Simulation summary

| Formula | Symmetry | Case | Theory | Remark | Result | measured |
|---|---|---|---|---|---|---|
| FeIr7 | Fm-3m | - | MS0 | not the ground state | magnetic moment per atom 0.5 μ_B/atom | - |
| Cu2HfP2 | P-3m1 | at p = 8 GPa | DFT-PBEsol | - | lowest optical phonon frequency at Γ (imaginary shown as negative) 125.5 cm-1 | - |
| LiClF2 | R-3m | - | DFT (r2SCAN) | without LO-TO splitting | highest phonon wavenumber at q = 0 (without LO–TO splitting) 492 cm-1 | - |
| zinc-blende ZnS | F-43m | -1% uniaxial strain along [001] | PBEsol+D3(BJ) | - | V/N 19 Å³/atom | unstrained ZnS (F-43m): volume = 20.51 Å³/atom (diffraction) |
| Y2Rh2In | Immm | - | DFT-PBEsol | - | lowest optical phonon frequency at Γ (imaginary shown as negative) 84.28 cm-1; electron-phonon coupling parameter 0.436; electron mean free path (EMFP) at 300 K 5.529 nm | - |
| Hf2NbIrO8 | Cmm2 | - | DFT (LDA) | - | calculated direct band gap 0.600 eV | - |
| Na2SrMgBi2 | P-4m2 | - | AM05 | without LO-TO splitting | highest phonon wavenumber at q = 0 (without LO–TO splitting) 184 cm-1 | - |
| Sr3SbBr3 | Pm-3m | in the Sr3AsBr3 lattice | GLLB-SC | - | calculated energy gap 3.0 eV | - |
| AgLaZnIn2 | I4mm | on the lattice of MgLaZnIn2 | DFT (r2SCAN) | - | intrinsic resistivity at 300 K 24 μΩ-cm | - |
| Na3Au2I | P4/mmm | - | SevenNet-0 (machine-learned potential) | - | elastic stiffness constant C44 5.88 GPa; ν (Hill average) 0.325; longitudinal sound velocity vl (polycrystalline) 2.387 km/s; polycrystalline transverse sound velocity 1.214 km/s; ΘD (elastic) 135.6 K | - |
| CdMnSn | P4/nmm | - | rVV10 | not the ground state | V/N 21 Å³/atom | - |
| Ag2Cu2TiSe4 | I-42m | - | DFT-PBEsol | - | incompressibility 62 GPa | - |
| Hf2TaMo3 | Cmm2 | - | DFT-PBEsol | - | incompressibility 182 GPa | - |
| Zn3S2Te | I-4m2 | - | PET-OMat-S (machine-learned potential) | - | incompressibility 57 GPa | - |
| Bi2O2Se | I4/mmm | +1% uniaxial strain along [100] | DFT-PBEsol | - | calculated direct band gap 1.328 eV | - |
| Li3MoO3F3 | R3 | at p = 6 GPa | r2SCAN+D3(BJ)-ATM | - | lowest optical phonon frequency at Γ (imaginary shown as negative) 188.9 cm-1; ⟨ε∞⟩ 2.975; long-wavelength refractive index n∞ averaged over polarisation directions 1.725; birefringence (ne − no) -0.147 | - |